DFT results

Crystal & Space group & Case & Method & Result & lab value \\
\hline
PdCs2Cl6 & #164 & - & r2SCAN+rVV10 & atomic volume 28 Å^3/atom & - \\
Ba2AsI & #166 & - & r2SCAN's bands fitted to HSE06's (with spin-orbit coupling) & Eg of the adopted band structure in HSE06 with spin-orbit interaction 1.76 eV & - \\
CuSrH3 & #221 & - & DFT (PBEsol) & electron-phonon resistivity at 300 K 48 μΩ-cm & - \\
VSbO4 & #11 & gap: G0W0 & the Bethe-Salpeter equation (on r2SCAN's bands, from G0W0's gap) & calculated excitation energy of the lowest bright exciton (using the G0W0 quasiparticle gap) 3.38 eV & - \\
K2O & #164 & - & r2SCAN+rVV10 & calculated electronic band gap 1.4 eV & - \\
Cd2BaP2 & #164 & - & an optimally tuned hybrid (PBE-based, with a spin-orbit correction) & calculated Eg,dir − Eg,fund (OT hybrid functional) 0.00 eV & - \\
Na2VO5B & #6 & - & r2SCAN meta-GGA & mass per unit volume 3.08 g/cc; cohesive energy per atom 5.43 eV/atom & - \\
Na2AgBiBr6 & R3 & - & HSE06 hybrid DFT & calculated electronic band gap 3.3 eV & - \\
vacancy-ordered double perovskite Rb2PdBr6 & Fm-3m & - & optB86b-vdW & net magnetic moment μ 0.0 μB per atom & - \\
CuSrP & #194 & - & r2SCAN+rVV10, for the best-conducting or the mean polarisation & ħω at interband Im ε = 1 (best-conducting or mean polarization) 1.69 eV & - \\
HfPtGe & Pnma & - & HSE06 with spin-orbit coupling & energy gap Eg from HSE06 with spin-orbit interaction 0.00 eV; E_inv (HSE06, negative for inverted bands) -2.42 eV; topological energy gap from the HSE06 hybrid functional 0.00 eV & - \\
U3SrK4O12 & #229 & - & r2SCAN+rVV10 & atomic volume 16 Å^3/atom & volume 16.23 Å³/atom (diffraction) \\
BeLi6Si2 & #187 & - & r2SCAN meta-GGA & atomic volume 13 Å^3/atom & - \\
Sn2ThO6 & #12 & - & r2SCAN meta-GGA & net magnetic moment μ 0.0 μB per atom & - \\
ZnCl2O8 & #14 & - & HSE06, on the structure from r2SCAN+rVV10, of the electrons alone, at long wavelengths & n (HSE06) 1.570; HSE06 birefringence 0.020 & - \\
H5O2F & #4 & - & r2SCAN+rVV10 & polar well depth 27.2 meV/atom; energy barrier for polarization reversal 27.2 meV/atom & - \\